First-principles data

crystal; symmetry; system; method; remark; result; observed
cubic perovskite CaHfO3; Pm-3m; P = 3 GPa; r2SCAN meta-GGA; doubtful; hole mass (harmonic mean over directions) 1.253 m_e; -
cubic VNi3N; Pm-3m; -; DFT (PBE); -; formation energy 0.10 eV per atom; -
trigonal ScInGa2O6; P3m1; -; DFT (PBEsol); -; "lattice constant a 3.315 Å; lattice constant c 12.16 Å; density 5.673 g/cm³; mean distance to the nearest neighbour 2.015 Å; shortest distance from Sc to its first shell of neighbours 1.914 Å; longest distance from Sc to its first shell of neighbours 2.132 Å"; -
TiGeC2; P63mc; -0.8% biaxial strain in the (0001) plane; DFT-LDA; -; lowest optical phonon at the zone centre (negative if imaginary) 73.61 cm⁻¹; -
SnO; -; sheet; DFT-LDA; -; "lattice constant a 3.739 Å; mean distance to the nearest neighbour 2.205 Å; height between the outermost atoms 2.340 Å"; -
trigonal RuMoN2; P3m1; -; DFT (PBE); -; "density 7.816 g/cm³; mean distance to the nearest neighbour 1.962 Å; lattice constant a 3.067 Å; lattice constant c 5.868 Å; mean distance from the Mo site to its 4 nearest neighbours 2.068 Å"; -
monoclinic Si3GeSn2; Cm; -0.75% [001] uniaxial strain; DFT (PBEsol); -; volume 24.7 Å³ per atom; -
B2PN; -; sheet, +1.6% uniaxial strain along a shortest lattice vector; DFT (PBEsol); doubtful: the differences between the cells may be largely numerical noise or rounding; electron effective mass 0.55 electron masses; -
cubic Li2InSn; Fm-3m; -; DFT-LDA; -; volume 18.3 Å³ per atom; -
trigonal Co5Ag6Cu; P3m1; -; DFT (PBEsol); -; "density of states within about 0.4 eV of the Fermi level 0.775 states/eV per atom; spin polarisation near the Fermi level -61.45 %; largest spin moment on one atom 1.911 μB"; -
cubic K2SiF6; Fm-3m; -; HSE06@PBE; -; theoretical band gap 9.42 eV; optical gap 9.6 eV (powder, 7.3 K, exciton peak in synchrotron VUV luminescence excitation spectrum)
ilmenite LiNbO3; -; -; MACE-MPA-0 (machine-learned potential); -; energy relative to the C2/c structure -17.45 meV/atom; -
rhombohedral YAl3O6; R3; -; DFT-LDA; without LO-TO splitting; highest zone-center phonon 764 cm⁻¹; -
In3GaSe4; Cm; -; PBE+D3; doubtful: it includes the strain energy of another functional's geometry; formation energy -0.57 eV per atom; -
orthorhombic InAl2Sb2As; Imm2; -; PET-OMat-S (machine-learned potential); -; volume 29.8 Å³ per atom; -
orthorhombic SnGeN2; Ima2; -1.5% (001) biaxial strain; DFT-LDA; -; hole mass (harmonic mean over directions) 0.612 m_e; -
1T-VS2; -; same cell size and shape as CrS2; rVV10; -; "mean Fermi velocity 1.573 10⁵ m/s; largest spin moment on one atom 0.946 μB"; -
Ge5Si; Imm2; -1% uniaxial strain along [100]; DFT (PBEsol); -; "longest distance from Si to its first shell of neighbours 2.410 Å; mean transverse strain 0.204 %"; -
tetragonal In2PSb; P-4m2; -; DFT (PBEsol); -; volume 29.7 Å³ per atom; -
TiNbO4; P-4m2; -; DFT (PBE); -; magnetic moment 0.16 μB per atom; -
monoclinic HfZr2GeO8; Cm; -; AM05; -; formation energy -2.94 eV per atom; -
rhombohedral Sn2Zn3O5; R3m; -; PBEsol+D3(BJ); doubtful: it includes the strain energy of another functional's geometry; formation energy -1.23 eV per atom; -
chalcopyrite BeSiN2; -; +1.6% [001] uniaxial strain; DFT (PBEsol); -; static dielectric constant 8.6; -
HfFe6Ge6-type LuMn6Sn6; -; -; DFT (PBEsol); -; "density of states within about 0.4 eV of the Fermi level 0.537 states/eV per atom; spin polarisation near the Fermi level -18.38 %; largest spin moment on one atom 2.255 μB"; ordered moment 2.15 μB (for Mn, 2 K, neutron diffraction)